DFT results

Pb₂Si₃C₅ (P3m1, no. 156), cell parameters taken from Sn₂Si₃C₅; DFT-HSE06; theoretical smallest direct gap 1.275 eV
Ga6N5P (Cm); PET-MAD-S 1.6 (machine-learned potential); shear modulus (Hill average) 89.15 GPa; Young's modulus (Hill average) 225.7 GPa
fcc nickel, FM; TPSS; net magnetic moment 0.66 μB per atom [observed: Ni (fcc, Fm-3m): saturation moment per atom = 0.61 μB (0 K)]
Ca2Ni6P5 (I4/mmm), -3% uniaxial strain along [001]; DFT-PBEsol; density of states within about 0.4 eV of the Fermi level 0.523 states/eV per atom; energy relative to the unstrained cell 7.869 meV/atom; uniaxial stress, positive in tension -6.390 GPa
Sn₂HfSiO₈ (Cmm2, no. 35), under uniaxial strain of -2.25% in the [010] direction; r2SCAN+rVV10; theoretical smallest direct gap 2.678 eV
Ta₂CaSrO₆ (Imm2, no. 44); DFT-r2SCAN; longest distance from Sr to its first shell of neighbours 3.157 Å
Ni₃CoSi₄ (R3, no. 146), (0001) plane strained biaxially by -3%; DFT-PBE; density of states within about 0.2 eV of the Fermi level 0.302 states/eV per atom; energy relative to the unstrained cell 21.37 meV/atom; mean in-plane stress, positive in tension -10.40 GPa
CdHgS₂ (P6₃mc, no. 186); DFT-PBEsol; density 6.221 g/cm³; mean distance to the nearest neighbour 2.534 Å; lattice constant a 4.148 Å; lattice constant c 13.51 Å; mean distance from the Cd site to its 4 nearest neighbours 2.531 Å
ZrHfBiLiO₆ (I4̄, no. 82); DFT (LDA); theoretical band gap 2.15 eV
GaInPAs (P3m1, no. 156), (0001) plane strained biaxially by -2.4%; DFT-PBEsol (remark: without LO-TO splitting); highest zone-center phonon frequency 325 cm⁻¹
LuYO₃ (R32, no. 155), (112̄0) biaxial strain, ε∥ = +2%, ε⊥ = 0; DFT-PBE; energy relative to the unstrained cell 10.20 meV/atom; mean in-plane stress, positive in tension 5.809 GPa
Al₂PAs (R3m, no. 160), (0001) biaxial strain, ε∥ = +4.5%, ε⊥ = 0; DFT-PBEsol; mean distance to the nearest neighbour 2.446 Å; shortest distance from Al to its first shell of neighbours 2.403 Å; longest distance from Al to its first shell of neighbours 2.515 Å
Cd₂SSe (C2/m, no. 12), (100) plane strained biaxially by -0.75%; DFT-PBE; volume 22.1 Å³ per atom
GaTi₂ (P6₃/mmc, no. 194); LAK; density of states within about 0.2 eV of the Fermi level 1.017 states/eV per atom
Zn₄Mg₂SSe₅ (P3m1, no. 156); DFT-PBE; formation energy -0.89 eV per atom
selenium (Se) (P3₁21, no. 152), (0001) plane strained biaxially by -1.5%; PBE+D3; theoretical smallest direct gap 0.516 eV [observed: unstrained Se (P3221): smallest direct gap = 1.95 eV (at an unstated temperature)]